First-principles data

Crystal  Symmetry  System  Theory  Remark  ab-plane electron-phonon resistivity at 300 K [μΩ-cm]  Phonon resistivity ρph parallel to c at T = 300 K [μΩ-cm]  Electron-phonon coupling strength λ  Electronic MFP λe (T = 300 K) [nm]  experimental value
trigonal CoPtW2P4  P-3m1, No. 164  in the unit cell of CoNiW2P4  r²SCAN  -  26.30  54.83  0.452  6.409  -
tetragonal Ba4SbP  P4/mmm, No. 123  -  r²SCAN  -  76.97  66.96  0.284  5.901  -
delta-AuSn  -  -  PBEsol  -  9.797  13.67  0.485  10.58  resistivity = 11.1 μΩ cm (298 K), resistivity = 8 μΩ cm (298 K)
tetragonal BaCa2Al  P4/mmm, No. 123  in the unit cell of BaCa2Mg  r²SCAN  -  52.48  48.54  0.507  3.812  -
tetragonal NbSiAs  P4/nmm, No. 129  -  r²SCAN  doubtful  37.38  53.66  0.159  13.20  resistivity = 410 μΩ cm (300 K)
hexagonal AlZrSiN  P63mc, No. 186  in the unit cell of AlTiSiN  r²SCAN  -  36.88  106.7  0.905  2.657  -
CaGaN  P4/nmm  -  r²SCAN  -  9.797  85.56  0.283  18.08  -
tetragonal RuPt2Ag  P4/mmm, No. 123  -  r²SCAN  -  13.78  21.65  0.469  5.525  -
hexagonal Pt3In  P63/mmc, No. 194  -  PBEsol  -  43.52  20.13  0.410  4.530  -
tetragonal AlLaPt  P4/nmm, No. 129  -  r²SCAN  -  24.04  63.31  0.526  4.879  -
trigonal Hf2CoZnGe2  P3m1, No. 156  -  r²SCAN  doubtful  152.2  281.9  1.061  1.163  -
tetragonal Nb3W5  P4/mmm, No. 123  -  PBEsol  -  4.640  6.719  0.264  17.89  -